Simulation summary

compound & symmetry & case & method & remark & result & lab value \\
\hline
As1 Br1 Sn1 & P3m1 & - & LDA & doubtful: the gap is so narrow that the bands may be inverted & directionally averaged hole effective mass (harmonic mean) 0.236 m₀ & - \\
hexagonal diamond Sn & P6$_{3}$/mmc & - & LDA & without LO-TO splitting & highest optical phonon frequency at Γ 196 cm-1 & Sn (β-Sn, I41/amd): highest zone-centre phonon 132.5 cm⁻¹ (Γ5 mode, neutron scattering) \\
Co1 P4 & Immm & - & PBE+D3(BJ) & - & average DOS within approximately ±0.2 eV of the Fermi level 0.487 states/eV per atom & - \\
Co1 Mn2 Pd1 & P4/mmm & - & LDA & - & average DOS within approximately ±0.2 eV of the Fermi level 0.612 states/eV per atom; average Fermi velocity 2.835 10⁵ m/s; near-E$_{F}$ spin polarization 48.16 %; highest spin moment of any atom 3.425 μB & - \\
As1 Pd1 & Cmc2$_{1}$ & with the lattice vectors of NiAs & r2SCAN & - & average DOS within approximately ±0.4 eV of the Fermi level 0.309 states/eV per atom & - \\
Cl12 In1 K4 Ta1 & R$\bar{3}$m & - & PBEsol & - & cell length a 7.044 Å; unit cell dimension c 35.18 Å; mass density 2.892 g/cc; ⟨d$_{NN}$⟩ 2.589 Å & - \\
Cr1 Mn1 P1 & P4/nmm & - & PET-OMat-S (machine-learned potential) & - & bulk modulus B 141 GPa & - \\
Heusler Co$_{2}$MnSi & - & - & MACE-MPA-0 (machine-learned potential) & - & bulk modulus B 194 GPa & - \\
Ga1 Nb1 O4 & Pmc2$_{1}$ & - & PBE & - & mass density 4.940 g/cc; ⟨d$_{NN}$⟩ 1.943 Å; cell length a 3.031 Å; b lattice parameter 5.026 Å; unit cell dimension c 10.00 Å; mean bond length between the Nb site and its 6 nearest neighbours 2.000 Å & - \\
As1 Mn1 P1 V1 & P3m1 & - & PBEsol & - & cell length a 3.202 Å; unit cell dimension c 6.094 Å; mass density 6.498 g/cc; ⟨d$_{NN}$⟩ 2.350 Å; minimum first-shell coordination distance d$_{min}$ of V 2.390 Å; maximum first-shell V–neighbour separation r$_{max}$ 2.484 Å & - \\
Cu1 S1 & P4$_{2}$/mmc & - & PBE & - & average DOS within approximately ±0.2 eV of the Fermi level 0.399 states/eV per atom; average Fermi velocity 6.103 10⁵ m/s & - \\
rock salt CdSe & - & - & PBE & - & average Fermi velocity 4.127 10⁵ m/s & - \\
phosgenite-type Pb$_{2}$CO$_{3}$Br$_{2}$ & - & at 7.5 GPa & r2SCAN & - & directionally averaged hole effective mass (harmonic mean) 0.672 m₀ & - \\
Ge1 O6 Si2 & C222 & -0.5% strain applied along the [100] axis & r2SCAN & - & maximum first-shell Si–neighbour separation r$_{max}$ 1.611 Å; ⟨ε$_{⊥}$⟩ 0.175 % & - \\
Al6 C3 O2 & R$\bar{3}$m & - & PBE & - & mass density 2.950 g/cc; ⟨d$_{NN}$⟩ 1.970 Å; cell length a 3.315 Å; unit cell dimension c 40.81 Å; mean bond length between the O site and its 4 nearest neighbours 1.997 Å & - \\
Al2 Ca1 Ga2 & Imm2 & - & MACE-MPA-0 (machine-learned potential) & - & min. optical phonon freq. at Γ (imag. as negative) 53.96 cm-1 & - \\
Bi1 Li1 O3 & R$\bar{3}$c & - & BLYP & doubtful & directionally averaged hole effective mass (harmonic mean) 3.063 m₀ & - \\
O4 Se1 Zn1 & F$\bar{4}$3m & - & PBEsol & without LO-TO splitting & highest optical phonon frequency at Γ 824 cm-1 & - \\
Cu & Fm-3m & - & revPBE & - & average DOS within approximately ±0.2 eV of the Fermi level 0.313 states/eV per atom; average Fermi velocity 10.68 10⁵ m/s & - \\
Ni1 Pt3 Si2 V2 & Pm & - & PBE & - & mass density 11.77 g/cc; ⟨d$_{NN}$⟩ 2.405 Å; cell length a 4.933 Å; b lattice parameter 4.317 Å; unit cell dimension c 5.312 Å; angle β between the conventional lattice vectors a and c 90.26 degrees & - \\
orthorhombic NiGe & - & (001)-plane biaxial strain: -2.4% & MACE-MPA-0 (machine-learned potential) & - & mean atomic volume 13.5 Å3/atom & unstrained NiGe (Pnma): volume 13.40 Å³/atom (diffraction) \\
Ag1 Al1 & Pmmn & - & EAM (force field) & doubtful: it relaxed to a cell whose proportions differ from the given one's by over 8% & min. optical phonon freq. at Γ (imag. as negative) 88.83 cm-1 & - \\
Ga1 In1 Se2 & P$\bar{3}$m1 & - & HSE06@PBE & - & calculated electronic band gap 1.03 eV & - \\
Co2 O8 Re1 W1 & P2 & - & PBE & - & average DOS within approximately ±0.4 eV of the Fermi level 0.498 states/eV per atom; near-E$_{F}$ spin polarization -95.29 %; highest spin moment of any atom 2.386 μB & - \\
Ca2 Cl1 Fe1 O3 & - & free-standing 2D crystal, biaxial in-plane strain ε = +2% & PW91 & doubtful & average DOS within approximately ±0.2 eV of the Fermi level 0.216 states/eV per atom; near-E$_{F}$ spin polarization -61.35 % & - \\
Lu1 Ni5 & P6/mmm & (11$\bar{2}$0)-plane biaxial strain: -1.2% & WC & - & average DOS within approximately ±0.2 eV of the Fermi level 1.014 states/eV per atom; near-E$_{F}$ spin polarization -20.13 %; highest spin moment of any atom 0.330 μB & - \\
B2 NiAl & Pm$\bar{3}$m & (110)-plane biaxial strain: +1.6% & PET-MAD-S 1.6 (machine-learned potential) & - & min. optical phonon freq. at Γ (imag. as negative) 274.0 cm-1 & - \\
O3 W1 & Pm$\bar{3}$m & - & PET-OMAD-S (machine-learned potential) & without LO-TO splitting & highest optical phonon frequency at Γ 582 cm-1 & - \\
Ag1 Br1 P1 Sc1 & R3m & with the lattice vectors of KScPBr & HSE06 & - & calculated electronic band gap 2.27 eV & - \\
Pb1 Se2 Sr1 & R$\bar{3}$m & - & PBEsol & - & formation energy per atom -1.29 eV/atom & - \\
Ge1 Pt1 Si1 Zr1 & Pm & - & PBEsol & - & formation energy per atom -0.61 eV/atom & - \\
Li1 O4 V2 & P2$_{1}$/m & - & PBE & - & magnetization M 0.43 μB per atom & - \\